With DFT (r2SCAN), we obtain for Co5N8 in F-43m, no. 216 a density of states within about 0.4 eV of the Fermi level of 0.518 states/eV per atom, a spin polarisation near the Fermi level of 4.58 % and a largest spin moment on one atom of 0.323 μB. Calculations on InAlN2 in P3m1, no. 156 (under uniaxial strain of +3% in the [0001] direction) with DFT (PBEsol) yield a mean transverse strain of -0.746 %. Calculations on Ga5AlN5P in P3m1, no. 156 (+4.5% (0001) biaxial strain, out-of-plane dimension fixed) with DFT (PBE) yield a density of states within about 0.4 eV of the Fermi level of 0.043 states/eV per atom, an energy relative to the unstrained cell of 51.38 meV/atom and a mean in-plane stress, positive in tension of 12.84 GPa. With DFT (LDA), we obtain for InGaSSe in Pm, no. 6 an electron effective mass of 0.09 m_e. With DFT (PBE), we obtain for PtIrSi in F-43m, no. 216 a density of states within about 0.2 eV of the Fermi level of 0.290 states/eV per atom and a mean Fermi velocity of 10.63 10⁵ m/s. Calculations on MgCd2BeTe4 in Cm, no. 8 with MACE-MPA-0+D3(BJ) (machine-learned potential) yield a volume of 31 Å³/atom. With PW91, we obtain for Zr4Co7Ge6 in Im-3m, no. 229 a density of states within about 0.4 eV of the Fermi level of 0.549 states/eV per atom. With DFT (PBE), we obtain for WMoO6 in Amm2, no. 38 a volume of 14 Å³/atom. With DFT (PBE), we obtain for GaAlN2 in Cm, no. 8 (+1.2% (001) biaxial strain) an electron effective mass of 0.23 m_e. Calculations on Pb3STe2 in I4/mmm (-0.8% biaxial strain in the (001) plane) with PET-OMat-S (machine-learned potential) yield an energy relative to the unstrained cell of 1.417 meV/atom and a mean in-plane stress, positive in tension of -0.883 GPa. Calculations on Si2GeSn in Pmm2, no. 25 (+1% (001) biaxial strain) with DFT (LDA) yield a lattice constant a of 4.064 Å, a lattice constant b of 4.089 Å, a lattice constant c of 5.687 Å, a density of 4.349 g/cm³, a mean distance to the nearest neighbour of 2.441 Å and a shortest distance from Si to its first shell of neighbours of 2.393 Å. With AM05, we obtain for ScAlN2 in R-3m, no. 166 a volume of 10 Å³/atom. With DFT (PBEsol), we obtain for a two-dimensional structure of HfS2 (uniaxial ε = +2% along the shortest lattice translation) an ionization potential of 6.3 eV. Calculations on hcp Co in P63/mmc with DFT (LDA) yield a magnetic moment of 1.6 μB/atom. Experimentally, it has a saturation moment per atom of 1.7 μB (bulk). Calculations on Sn2Sb2Se5 in Cm (+2.4% biaxial strain in the (001) plane) with DFT (PBEsol) yield a lattice constant a of 13.31 Å, a lattice constant b of 5.950 Å, a lattice constant c of 9.335 Å, a density of 5.698 g/cm³, a mean distance to the nearest neighbour of 2.763 Å and a shortest distance from Se to its first shell of neighbours of 2.702 Å. Calculations on CuPt in P4/mmm (at 1.5 GPa) with DFT (PBE) yield a mean Fermi velocity of 4.141 10⁵ m/s. Calculations on Fe3GaC in Pm-3m with DFT (PBEsol) yield a lowest optical phonon at the zone centre (negative if imaginary) of 154.9 cm⁻¹. With DFT (PBEsol), we obtain for Ta3NbSe16I2 in F222, no. 22 (under uniaxial strain of +2% in the [001] direction) a longest distance from Ta to its first shell of neighbours of 2.703 Å and a mean transverse strain of -0.258 %. With DFT (r2SCAN), we obtain for SnGeSi14 in P-42m, no. 111 (under uniaxial strain of +4.5% in the [001] direction) an energy relative to the unstrained cell of 17.04 meV/atom and a uniaxial stress, positive in tension of 5.904 GPa. Calculations on In3GaSe3S in P3m1, no. 156 (+1.2% (0001) biaxial strain) with PBE+D3(BJ) yield a lattice constant a of 3.975 Å, a lattice constant c of 16.20 Å, a density of 5.117 g/cm³, a mean distance to the nearest neighbour of 2.597 Å, a shortest distance from S to its first shell of neighbours of 2.556 Å and a longest distance from S to its first shell of neighbours of 2.556 Å. Calculations on GaAlP2 in Cm (+3% biaxial strain in the (010) plane, other dimensions held) with GFN1-xTB (tight binding) yield an energy relative to the unstrained cell of 19.27 meV/atom and a mean in-plane stress, positive in tension of 4.387 GPa. Calculations on a two-dimensional structure of Sr2CuO2I2 (biaxial in-plane strain ε = -0.5%) with DFT (PBE) yield a work function of 6.1 eV. With DFT (LDA), we obtain for Au2HgSiTe4 in I-42m, no. 121 (remark: without LO-TO splitting) a highest zone-center phonon of 337 cm-1. Calculations on Sr2PdAu3Ge4 in I2_12_12_1, no. 24 with DFT (PBEsol) yield a density of states within about 0.4 eV of the Fermi level of 0.395 states/eV per atom and an energy relative to the C222 order of 1.553 meV/atom. Calculations on TaCrMoC3 in P3m1, no. 156 (+2% (0001) biaxial strain, out-of-plane dimension fixed) with DFT (PBEsol) yield a density of states within about 0.2 eV of the Fermi level of 0.469 states/eV per atom, a spin polarisation near the Fermi level of -3.07 % and a largest spin moment on one atom of 1.870 μB. Calculations on Hf3NbC2N2 in Cm with DFT (PBE) yield a density of states within about 0.2 eV of the Fermi level of 0.306 states/eV per atom. With DFT (LDA), we obtain for InI3 in P21/c (+3% biaxial strain in the (001) plane) an energy relative to the unstrained cell of 3.517 meV/atom and a mean in-plane stress, positive in tension of 0.445 GPa. Calculations on GeSi4 in R3m, no. 160 with DFT (PBEsol) yield a hole mass (harmonic mean over directions) of 0.189 m_e. Calculations on NiAs-type TiSb with DFT (PBE) yield a lattice constant a of 4.051 Å, a lattice constant c of 6.247 Å, a density of 6.345 g/cm³ and a mean distance to the nearest neighbour of 2.812 Å. Measurements on it find a = 4.103, c = 6.284 Å (NiAs type, 298 K). Calculations on hcp Ag (+2.4% (10-10) biaxial strain) with PET-OMat-S (machine-learned potential) yield a volume of 18 Å³/atom. In the lab, unstrained Ag (P63/mmc) shows a volume of 17.81 Å³/atom (diffraction). Calculations on InGaAsSb in Pmm2, no. 25 with PET-OMat-S (machine-learned potential) yield a volume of 30 Å³/atom. Calculations on NiGe in P6_3/mmc, no. 194 with DFT (PBEsol) yield a formation energy of -0.3 eV/atom.